DFT results

1. Pd2HfO6 (P-31m): r2SCAN V/N 11.2 Å3/atom
2. CO4Zn2 (Cmcm): r2SCAN+rVV10 V/N 10.4 Å3/atom
3. GaPtSi2 (C2/m): r2SCAN V/N 16.8 Å3/atom
4. InMgSi (P21/c): r2SCAN V/N 22.2 Å3/atom
5. Ag2Se5Ta2 (P21/m): r2SCAN+rVV10 V/N 22.3 Å3/atom
6. C4MnY3 (Immm): r2SCAN V/N 14.0 Å3/atom
7. copper titanate (P1): r2SCAN+U V/N 10.2 Å3/atom
8. GdO4Zr (P1): r2SCAN V/N 13.8 Å3/atom
9. AlCrGeSe5 (P2/c): r2SCAN+rVV10 V/N 25.5 Å3/atom
10. CaFe2O11Re2Sr3 (P4/mmm): r2SCAN+U V/N 12.4 Å3/atom
11. O6RhSbTe (P-1): r2SCAN+rVV10 V/N 12.0 Å3/atom
12. N2S2Y2Zr (P21/m): r2SCAN+rVV10 V/N 18.3 Å3/atom
13. Lu2O4Sn (I4/m): r2SCAN+rVV10 V/N 16.6 Å3/atom
14. BaO6 (C2/c): r2SCAN V/N 16.3 Å3/atom
15. sodium niobium oxide (Pna21): r2SCAN V/N 11.8 Å3/atom; vs expt.: NaNbO3 (Pbcm): volume 11.89 Å³/atom (diffraction)
16. BiNiY (P4/nmm): r2SCAN V/N 22.4 Å3/atom
17. Fe6O12W (R-3): r2SCAN V/N 10.2 Å3/atom
18. MgV2Se4 (Pmc21): r2SCAN+rVV10 V/N 20.3 Å3/atom
19. BeFeY (Pnma): r2SCAN V/N 17.2 Å3/atom
20. Cu2O6RuZr (P21): r2SCAN V/N 11.1 Å3/atom
21. Be3F12O16SeTe8 (Pm): vdW-DF-cx V/N 14.4 Å3/atom
22. PON (C2): r2SCAN V/N 15.8 Å3/atom
23. BiO2Se (Pc): r2SCAN+rVV10 V/N 18.1 Å3/atom
24. perovskite O3VY (Pnma): r2SCAN+U V/N 11.3 Å3/atom; vs expt.: volume 11.14 Å³/atom (diffraction)